crystal & space group & case & functional & remark & result & experiment \\
\hline
W$_4$La$_2$SiGe$_3$C$_2$ & I4mm & +1.6% uniaxial strain along [110] & DFT-HSE06 & - & volume 16.8 Å³ per atom & - \\
PtSr$_3$O$_4$ & I4/mmm & - & MACE-MPA-0 (machine-learned potential) & without LO-TO splitting & highest zone-center phonon 583 cm⁻¹ & - \\
In$_2$CO & I$\bar{4}$2d & - & MACE-MPA-0 (machine-learned potential) & - & formation energy -0.21 eV per atom & - \\
Ti2Al5 & C2/m & - & r²SCAN+rVV10 & - & density of states within about 0.2 eV of the Fermi level 0.582 states/eV per atom & - \\
In2Ga2AsSb3 & Pmm2 & -1% biaxial strain in the (100) plane & DFT-r2SCAN & - & lowest optical phonon at the zone centre (negative if imaginary) 40.51 cm⁻¹ & - \\
Mg$_3$RbKGeP$_4$ & P2 & +1.2% uniaxial strain along [001] & DFT-r2SCAN & - & lowest optical phonon at the zone centre (negative if imaginary) 52.22 cm⁻¹ & - \\
Rb2KInI2Br2 & P2/m & - & r²SCAN0+SOC & - & calculated band gap 4.50 eV & - \\
HgAg$_4$Sr & P$\bar{6}$m2 & - & DFT-r2SCAN & - & calculated band gap 0.00 eV & - \\
trigonal ordered In₀.₅Ga₀.₂₅Al₀.₂₅P & P3m1 & - & DFT (LDA) & - & volume 22.3 Å³ per atom & - \\
ScCsS$_2$ & P6$_3$/mmc & -1.5% uniaxial strain along [1-100] & DFT (LDA) & - & volume 23.9 Å³ per atom & - \\
Al$_2$GaN$_3$ & P6$_3$mc & at 4 GPa & M06-SX & - & calculated smallest direct gap 5.169 eV & Al2GaN3 (alloy, P63mc): band gap 4.87 eV (film, optical transmittance and reflectance) \\
AsTaO$_4$ & Pnc2 & - & r²SCAN+D3(BJ)-ATM & - & mean electronic relative permittivity 5.328; long-wavelength refractive index (mean over directions) 2.308 & - \\
LaFe2 & Fd-3m & - & rVV10+U & - & density of states within about 0.2 eV of the Fermi level 1.196 states/eV per atom; spin polarisation near the Fermi level -45.56 %; largest spin moment on one atom 2.107 μB & - \\
Cu$_3$Ag$_2$Pt & P$\bar{6}$m2 & - & EAM (force field) & without LO-TO splitting & highest zone-center phonon 218 cm⁻¹ & - \\
TiHfS$_2$Se$_2$ & C2/m & - & vdW-DF-cx & - & density of states within about 0.2 eV of the Fermi level 0.118 states/eV per atom & - \\
IrO2 & P42/mnm & - & DFT-HSE06 & - & density of states within about 0.4 eV of the Fermi level 0.353 states/eV per atom & - \\